DFT results

At the PBEsol level, Tl5Cl9 (R-3c) (at 6 GPa) shows a length of lattice vector a of 11.83 Å, a cell parameter along the c axis of 15.94 Å, a ρ of 6.916 g/cm3, an average nearest-neighbor distance of 2.636 Å and an average distance from the Tl site to its first coordination shell of 3.126 Å.
According to SevenNet-l3i5 (machine-learned potential), WMoO6 (I4/mmm) has a V/N of 14.3 Å³ per atom.
At the MACE-MPA-0 (machine-learned potential) level, Pb₅C₄Ge (R3m) shows a ΔEf of 1.23 eV/atom.
According to WC, a two-dimensional (2D) nanosheet of Sb₄Se₃Te₃ (remark: doubtful) has an electron affinity χ of 4.49 eV.
According to WC, InScO₃ (C2/m) has an electron band mass of 0.41 mₑ.
According to PET-MAD-S 1.6+D3(BJ) (machine-learned potential), WMo₃S₄Se₄ (P3m1) (uniaxial [11-20] strain of +3%) has a strain energy per atom of 9.458 meV per atom and a tension-positive uniaxial stress of 5.250 GPa.
At the PBEsol level, Sr₂SnTiO₆ (Fm-3m) shows a ρ of 5.764 g/cm3, an average nearest-neighbor distance of 2.126 Å, a length of lattice vector a of 7.961 Å and a shortest interatomic distance involving Sn of 2.038 Å.
At the r2SCAN+rVV10 level, rutile WO₂ (P4₂/mnm) shows a DOS near EF (about ±0.2 eV) of 0.239 states/eV per atom.
At the PBE+U level, KNaMnF₄ (P4/mmm) shows a highest spin magnetic moment among all atomic sites of 4.650 μ_B.
According to LDA, Si (I-43m) (+3.6% uniaxial strain along [001], other dimensions held) has a theoretical energy gap of 1.04 eV. Experimentally, unstrained Si (cubic, Fd-3m) has a band gap of 1.12 eV (298 K).
According to r2SCAN, HfGeSiO₆ (P2) has a ρ of 3.864 g/cm3, an average nearest-neighbor distance of 1.689 Å, a length of lattice vector a of 5.312 Å, a unit cell dimension b of 6.091 Å, a cell parameter along the c axis of 5.606 Å and an interaxial angle β in the conventional cell of 117.3 deg.
According to CHGNet 0.3.0 (machine-learned potential), rock-salt LiCl ((001)-plane biaxial strain: -2%) has a V/N of 16.9 Å³ per atom. As measured, unstrained LiCl (Fm-3m) has a volume of 17.00 Å³/atom (diffraction).
At the SevenNet-0 (machine-learned potential) level, CsLaCl₄ (R-3m) (under 6 GPa) (remark: without LO-TO splitting) shows a highest phonon wavenumber at q = 0 (without LO–TO splitting) of 257 cm^-1.
According to LDA, MgHfSb2 (R-3m) has a ρ of 7.659 g/cm3, an average nearest-neighbor distance of 2.884 Å, a length of lattice vector a of 4.001 Å, a cell parameter along the c axis of 20.94 Å and a ⟨d⟩ from the Sb site to its 6 NNs of 2.895 Å.
At the PBE level, SnGe₄SiN₈ (C2/m) ((010)-plane biaxial strain: +2.4%) shows a V/N of 10.9 Å³ per atom.
At the MACE-MPA-0 (machine-learned potential) level, TiMo₃ (R-3m) shows a K0 of 249 GPa.
According to vdW-DF-cx, K₅CuSb₂ (R-3m) ((0001)-plane biaxial strain: -1.2%) has an electron band mass of 0.20 mₑ.
At the PBEsol level, wurtzite BeSe (remark: without LO-TO splitting) shows a highest phonon wavenumber at q = 0 (without LO–TO splitting) of 563 cm^-1. Experiment gives BeSe (F-43m) a highest zone-centre phonon of 501 cm⁻¹ (film, Raman scattering).
At the RPBE level, Li₃LaBi₂ (P-3m1) ((0001)-plane biaxial strain: +1%) shows a min. optical phonon freq. at Γ (imag. as negative) of 57.47 cm^-1.
According to PBEsol, Al₇N₂P₃As₂ (Imm2) has a ρ of 3.115 g/cm3, an average nearest-neighbor distance of 2.210 Å, a length of lattice vector a of 3.714 Å, a unit cell dimension b of 3.717 Å, a cell parameter along the c axis of 35.50 Å and an average distance from the Al site to its first coordination shell of 2.228 Å.
According to r2SCAN, Li₁₈Pb₅Si₃ (P3m1) (remark: doubtful: it includes the strain energy of another functional's geometry) has a ΔEf of -0.28 eV/atom.
At the optB88-vdW level, MnAu₂ (I4/mmm) (remark: doubtful) shows a mean carrier speed at the Fermi energy of 7.998 10⁵ m/s.
According to r2SCAN, Cu₂SiP₂ (Pmmm) (under 20 GPa) has a distance from copper to the furthest atom in its first coordination sphere of 2.671 Å and a relative change in volume ΔV/V0 of -16.28 %.
According to PBEsol, zinc-blende AlP (F-43m) (-0.8% uniaxial strain along [110]) has a strain energy per atom of 0.514 meV per atom and a tension-positive uniaxial stress of -1.000 GPa.